Simulation summary

C15 TaV2 (Fd-3m), -3% biaxial strain in the (001) plane by PBEsol → volume 14 Å³ per atom; vs experiment: unstrained TaV2 (Fd-3m): volume 15.29 Å³/atom (diffraction)
B4N3As (Pmm2), keeping the B4N3P lattice by PBE → density of states within about 0.2 eV of the Fermi level 0.034 states/eV per atom
WSe3 (tungsten triselenide) (Pm-3m) by PBEsol → density of states within about 0.2 eV of the Fermi level 0.684 states/eV per atom
CdI2-type hafnium disulfide, ε_biax = +1.6% in the (0001) plane by PET-OMat-S+D3(BJ) (machine-learned potential) → volume 22 Å³ per atom